First-principles data

Compound  Space group  System  experiment  Functional  Remark  Result
Co2 Fe4 Ni1 Pt1  Amm2, orthorhombic  -1.2% uniaxial deformation along [100]  -  DFT-PBEsol  -  longest Co–neighbour distance in the first coordination sphere 2.878 Å; ⟨ε⊥⟩ 0.415 %
Co1 Fe2 Pd1  P4/mmm, tetragonal  -1.5% equibiaxial strain in (001)  -  DFT-PBE  without LO-TO splitting  maximum zone-center phonon frequency (no LO-TO splitting) 249 cm-1
Al1 F1 H2  P4/mmm, tetragonal  -  -  DFT-PBEsol  -  mean atomic volume 10.6 Å³ per atom
Al2 As1 O8 P1  I-4, tetragonal  -  -  MACE-MPA-0 (machine-learned potential)  -  mean atomic volume 16.9 Å³ per atom
Li1 Ni1 O2  P4/mmm, tetragonal  -0.75% equibiaxial strain in (110)  -  DFT-PBE  -  magnetization M 0.04 Bohr magnetons per atom
SrTiO3  R3m  -  SrTiO3 (Pm-3m): volume = 11.91 Å³/atom (diffraction)  DFT-r2SCAN  -  mean atomic volume 12.0 Å³ per atom
Cl6 Cs2 In1 Li1  P4/mmm, tetragonal  +0.8% equibiaxial strain in (001)  -  DFT-PBEsol  doubtful: the differences between the cells may be largely numerical noise or rounding  electron band mass 0.61 mₑ
BaSrTi2O6  I4mm  +1.2% biaxial strain in the (001) plane  -  DFT-PBE  doubtful  directionally averaged hole effective mass (harmonic mean) 1.213 mₑ
beta-InSe  P63/mmc, hexagonal  +1% equibiaxial strain in (0001)  unstrained InSe (P63/mmc): band gap = 1.34 eV (12 K, photoluminescence)  PBE+D3(BJ)  -  computed bandgap 0.18 eV
Cs2 Se1  P21/c, monoclinic  -  -  GW (G0W0@PBE)  -  computed min. direct gap 3.026 eV
Ag1 Cl1 P1 Sb1  Amm2, orthorhombic  under 3 GPa  -  DFT (LDA)  -  density of states within about 0.2 eV of the Fermi energy 0.193 states/eV per atom
Fe1 H1 I1  P63/mmc, hexagonal  -  -  DFT-r2SCAN  not the ground state; doubtful: it includes the strain energy of another functional's geometry  formation energy from the elements 0.22 eV per atom